Simulation summary

Ca2Nb2O7 (Cc)
functional: r2SCAN
static permittivity: 100.3
measured: Ca2Nb2O7 (monoclinic, P21): static permittivity 45 (constant strain, 33 component)

RbCaIrH6 (P3m1)
functional: r2SCAN
static permittivity: 7.0

Li2SO4 (I4/m)
functional: r²SCAN+rVV10
static permittivity: 3.7

Sb2Se2S (R-3m)
functional: r2SCAN
static permittivity: 120.4

HfNI (Cmcm)
functional: r²SCAN+D4
static permittivity: 13.4

α-GaPO4 (P3121)
functional: r2SCAN
static permittivity: 5.6
measured: static permittivity 6.2 (single crystal, in the basal plane, 293 K, dielectric measurement at 50 kHz)

BeTe (F-43m)
functional: r2SCAN
static permittivity: 8.2

ordered CuAlSe1.5S0.5 (C2)
functional: r2SCAN
static permittivity: 8.7

CaZn2N2 (P-3m1)
functional: r2SCAN
static permittivity: 21.3

WOBr3 (C2/m)
functional: r2SCAN
static permittivity: 64.9

Hf3Cl10 (C2/m)
functional: r²SCAN+rVV10
static permittivity: 8.3

WLi4O5 (I4)
functional: HSE06
static permittivity: 19.7